Simulation summary

[r²SCAN] Cs2PdF3Br (space group No. 38), biaxially strained by -0.75% in the (001) plane: volume = 25.9 Å³/atom
[r²SCAN] CuPd6Sb2 (space group No. 189): volume = 16.2 Å³/atom
[HSE06+D3] WSe2 (space group P-6m2), +1.5% biaxial strain in the (0001) plane: volume = 21.3 Å³/atom; vs expt.: unstrained WSe2 (P63/mmc): volume = 20.26 Å³/atom (diffraction)
[PBEsol] TaMo7 (space group No. 123): volume = 15.6 Å³/atom